Simulation summary

PBE gives GdCrBeB6 [Imm2] a net magnetic moment μ of 0.73 μB per atom. HSE06 predicts that Lu₂BiO₂ [P-3m1] has a density of 10.66 g cm⁻³ and a formation energy ΔEcp relative to the most competing phases of 104 meV atom⁻¹. HSE06 predicts that solid hydrogen peroxide (H₂O₂) has a theoretical minimum direct energy gap of 7.20 eV. r2SCAN+rVV10 predicts that chalcopyrite AgInTe₂ has a density of 5.93 g cm⁻³, a formation energy ΔEcp relative to the most competing phases of -23 meV atom⁻¹ and an atomisation energy per atom of 3.03 eV atom⁻¹. Experiment gives it a density of 6.12 g/cm³ (chalcopyrite, X-ray) and a cohesive energy of 2.68 eV per atom (mass spectrometry). r2SCAN+rVV10 predicts that Co(NH₃)(NH₂)Cl [P1] has a density of 2.39 g cm⁻³, a formation energy ΔEcp relative to the most competing phases of 51 meV atom⁻¹ and an atomisation energy per atom of 3.54 eV atom⁻¹. r2SCAN predicts that NaMnF₄ [P2₁/c] has a theoretical minimum direct energy gap of 1.74 eV. r2SCAN predicts that CaTi₂O₄ [Cmcm] has a density of 4.44 g cm⁻³, an atomisation energy per atom of 6.49 eV atom⁻¹ and a N(EF) of 0.39 per eV per atom. r2SCAN gives Cs₂Zn₃N₂S [R-3m] a net magnetic moment μ of 0.00 μB per atom. PBE gives Sr₂Sb₂O₂Se₃ [C2/m] a theoretical minimum direct energy gap of 0.80 eV. Experimentally, Sr2Sb2O2Se3 (P21/c) has a band gap of 1.72 eV (powder, diffuse reflectance). r2SCAN+rVV10 gives KBi₂CuS₄ [Cmc2₁] a bulk modulus K of 38 GPa. r2SCAN gives VIr₂ [Pnma] a heat of formation of -0.51 eV atom⁻¹. r2SCAN+rVV10 gives Co₂(TeO₃)Cl₂ [P2₁/m] a net magnetic moment μ of 0.00 μB per atom.